Calculated properties

beta-BeO by RPBE => calculated E_gap 7.46 eV; vs lab value: BeO (wurtzite, P63mc): band gap 10.6 eV
Fe2Co (I4/mmm) by WC (remark: not the ground state) => calculated E_gap 0.00 eV
Cd4Hg2Se3Te3 (P3m1) by PW91 => calculated E_gap 0.00 eV
Ga2Al3Sb5 (Cm), -3% biaxial strain in the (001) plane by HSE06@PBE => calculated E_gap 1.10 eV
MgO3Zn2 (P3m1) by HSE06@PBE => calculated E_gap 2.97 eV; vs lab value: MgO3Zn2 (alloy, P63mc): band gap 3.99 eV (film, optical transmission)
PtPdSe4 (P21/c) by revPBE (remark: doubtful: the gap is so narrow that the bands may be crossed or inverted) => calculated E_gap 0.11 eV
P2PbSi (P3m1) by HSE06 hybrid DFT => calculated E_gap 0.73 eV
FGeH6P, two-dimensional (2D) nanosheet by HSE06@PBE => calculated E_gap 5.73 eV
ordered Mg0.75Zn0.25O (Pm-3m) by PBE0 => calculated E_gap 4.69 eV
Ge3NaP3 (Pmc2_1) by HSE06@PBE => calculated E_gap 1.63 eV; vs lab value: optical gap 2.06 eV (at an unstated temperature, by diffuse reflectance)
YRh2 (Fd-3m) by GGA-PBE => calculated E_gap 0.00 eV
BiO4Sb (Cmmm), biaxially strained by +1.6% in the (001) plane, cell otherwise fixed by DFT-LDA => calculated E_gap 0.59 eV
CuIr (P-6m2), biaxially strained by +2.25% in the (0001) plane, cell otherwise fixed by GGA-PBE => calculated E_gap 0.00 eV
GaAlO3 (R32) by GGA-PBEsol => calculated E_gap 4.01 eV; vs lab value: GaAlO3 (alloy, R-3c): band gap 6.45 eV (film, XPS energy-loss onset)
InO3P (R3m) by HSE06@PBE => calculated E_gap 1.95 eV
Cd2MgO4Zn (P3m1) by GGA-PBEsol => calculated E_gap 0.31 eV
ordered In0.25Al0.75P (P3m1) by PBEsol0 => calculated E_gap 2.83 eV
ordered AlSb0.5P0.5 (P-4m2) by RPBE+D3 => calculated E_gap 0.70 eV
ZrPt3Si3Ge (Pm), at 4 GPa by GGA-PBE => calculated E_gap 0.00 eV
CdO4Sn3 (P4mm) by HSE06@PBE => calculated E_gap 0.95 eV
O7OsSr3Zr (I4mm) by HSE06 hybrid DFT => calculated E_gap 0.00 eV
ordered GaAs0.5Sb0.5 (Pmm2), biaxial ε_∥ = -1.2%, (100) plane by PBEsol+D3(BJ) => calculated E_gap 0.00 eV; vs lab value: unstrained GaAs0.5Sb0.5 (alloy, F-43m): band gap 0.81 eV
In2PN (P3m1) by HSE06 hybrid DFT => calculated E_gap 0.00 eV
Ni4Zn (R-3m) by GGA-PBE => calculated E_gap 0.00 eV
SnSi2O6 (C222) by HSE06@PBE => calculated E_gap 4.99 eV
Co3GaGeMn3 (P4mm) by GGA-PBE => calculated E_gap 0.00 eV
Co4LiScSe8 (F-43m) by r2SCAN meta-GGA => calculated E_gap 1.04 eV
dolomite C2CaMgO6, biaxial ε_∥ = -3.6%, (0001) plane by HSE06@PBE => calculated E_gap 7.17 eV
AlInN3Y (C2/m) by PBE+D2 => calculated E_gap 1.65 eV
AlGaIn2O6 (Cm) by WC => calculated E_gap 1.81 eV
CdMg2O6Zn3 (P3m1), biaxial ε_∥ = +3%, (0001) plane by DFT-LDA => calculated E_gap 0.52 eV
SnHfO4 (P-421m) by HSEsol => calculated E_gap 4.26 eV